crystal  symmetry  case  lab value  theory  result
Fe4AlGa3Ge4  I4mm  -  -  r2SCAN meta-GGA  E_form 0.02 eV atom⁻¹
TeO3  R-3c  +1.5% uniaxial strain along [0001]  unstrained TeO3 (R-3c): volume 11.27 Å³/atom (diffraction)  PET-OMAD-S (machine-learned potential)  V/N 12.2 Å³/atom